tetragonal CoCuNi<sub>2</sub> (P4mm), (001) biaxial strain, ε<sub>∥</sub> = -3%, ε<sub>⊥</sub> = 0; EAM (force field); ΔE vs. the undeformed cell 25.34 meV/atom; half-trace of the in-plane stress tensor (compression negative) -13.06 GPa
WTiO4 (Cmmm); r2SCAN meta-GGA; N(E) within ~0.2 eV of E<sub>F</sub> 0.582 states/eV per atom
monoclinic Ge<sub>3</sub>O<sub>2</sub>S<sub>2</sub>Ti<sub>3</sub> (C2); DFT (PBE); volume per atom 15.7 Å³ per atom
trigonal Al<sub>5</sub>GaN<sub>6</sub> (P3m1); DFT-LDA; formation enthalpy -1.53 eV atom⁻¹
GdCoNi4 (Cmmm), +0.5% axial strain in the [100] direction; WC; calculated band-gap energy 0.00 eV
cubic perovskite O<sub>3</sub>SnSr; DFT (PBE); wavenumber of the lowest-lying optical phonon at the Brillouin zone centre (negative if imaginary) 54.68 1/cm; ε<sub>∞</sub> (isotropic average) 4.423; polarization-averaged long-wavelength refractive index 2.103; birefringence (n<sub>e</sub> − n<sub>o</sub>) 0.000
Cu (Im-3m); DFT (PBE); N(E) within ~0.2 eV of E<sub>F</sub> 0.309 states/eV per atom; average band velocity magnitude at E<sub>F</sub> 10.80 10⁵ m/s
orthorhombic F<sub>10</sub>HfSn<sub>3</sub> (Pmmm); r2SCAN meta-GGA; calculated direct band gap 2.670 eV
orthorhombic ordered Ta<sub>0.5</sub>Nb<sub>0.5</sub>As<sub>0.5</sub>P<sub>0.5</sub> (Imm2), (010) in-plane biaxial strain of -3.6%; SevenNet-0 (machine-learned potential); ΔE vs. the undeformed cell 24.18 meV/atom; half-trace of the in-plane stress tensor (compression negative) -6.626 GPa
monoclinic ordered Mg<sub>0.25</sub>Cd<sub>0.25</sub>Zn<sub>0.5</sub>S (Pm); MACE-MPA-0+D3(BJ) (machine-learned potential); bulk modulus B 69 GPa
Ti2NiAl5 (P2), at 4 GPa; EAM (force field); volume per atom 15.6 Å³ per atom
In4S3Se3 (P2/m), -1.5% biaxial strain in the (001) plane; r²SCAN+D3(BJ); volume per atom 23.8 Å³ per atom
tetragonal Al<sub>3</sub>As<sub>2</sub>P (I-4m2); PET-OMat-S (machine-learned potential); second-order elastic constant C<sub>44</sub> 53.49 GPa
W2MoO9 (Cmmm), +2.25% biaxial strain in the (001) plane, other dimensions held; DFT-LDA; calculated band-gap energy 0.00 eV
trigonal CdS<sub>3</sub>Zn<sub>2</sub> (P3m1), (0001) in-plane biaxial strain of -1.2%; DFT (PBE); ΔE vs. the undeformed cell 2.670 meV/atom; half-trace of the in-plane stress tensor (compression negative) -1.467 GPa
2H-AlCuO<sub>2</sub>; GW (G0W0@PBE); calculated band-gap energy 3.11 eV
orthorhombic ordered Ge<sub>0.5</sub>Si<sub>0.5</sub>O<sub>2</sub> (C222<sub>1</sub>); revPBE; calculated direct band gap 4.431 eV
hexagonal Co<sub>4</sub>SiY (P-6m2); DFT (PBE); a-axis length 5.054 Å; c-axis length 3.721 Å; D<sub>calc</sub> 7.117 g/cm³; average distance from each atom to its closest neighbor 2.456 Å
orthorhombic ordered PtGe<sub>0.5</sub>Si<sub>0.5</sub> (Pmn2<sub>1</sub>), under uniaxial strain of -1.5% in the [010] direction; PET-OMat-S (machine-learned potential); volume per atom 16.0 Å³ per atom
trigonal C<sub>4</sub>Si<sub>3</sub>Ta (P3m1); rev-vdW-DF2; formation enthalpy -0.08 eV atom⁻¹
bct Sn (I4/mmm); PW91; volume per atom 27.5 Å³ per atom [lab value: volume = 29.51 Å³/atom (diffraction)]
cubic ordered Al<sub>0.75</sub>Ga<sub>0.25</sub>P (P-43m); PET-OMAD-S (machine-learned potential); formation enthalpy -0.52 eV atom⁻¹
GaAl2As3 (Imm2), at 6 GPa; DFT (PBEsol); calculated band-gap energy 1.20 eV
β-InSe; PBE+D3 (remark: doubtful: it includes the strain energy of another functional's geometry); formation enthalpy -0.53 eV atom⁻¹ [lab value: InSe (phase not stated): formation enthalpy = -28.2 kcal/mol, or -0.611 eV/atom (298 K, combustion calorimetry)]
rhombohedral CNSi<sub>2</sub> (R-3m); DFT (PBE); calculated band-gap energy 0.00 eV
rhombohedral SbSeTeY (R3m); DFT-LDA; calculated band-gap energy 0.00 eV
Fe6PtNi5 (P4/mmm), +1.6% uniaxial strain along [110], other dimensions held; PET-OMat-S (machine-learned potential); ΔE vs. the undeformed cell 1.973 meV/atom; longitudinal stress in uniaxial tension (+) or compression (−) 3.461 GPa
PdNi (R-3m), started as CuPt type; SevenNet-l3i5 (machine-learned potential); formation enthalpy 0.06 eV atom⁻¹
cubic Rb2SiF6 (Fm-3m), +1% uniaxial strain along [001]; PET-OMAD-S (machine-learned potential); volume per atom 16.7 Å³ per atom
rhombohedral Au<sub>3</sub>Be<sub>4</sub>In (R3); r2SCAN meta-GGA; D<sub>calc</sub> 11.34 g/cm³; average distance from each atom to its closest neighbor 2.429 Å; a-axis length 6.646 Å; c-axis length 8.516 Å; average nearest-neighbor distance at the 13-coordinate In site 2.772 Å
Na2YAuCl6 (Fm-3m); r2SCAN meta-GGA; calculated direct band gap 2.715 eV
trigonal ordered In<sub>0.625</sub>Ga<sub>0.375</sub>Te (P3m1); MACE-MPA-0+D3(BJ) (machine-learned potential); volume per atom 32.8 Å³ per atom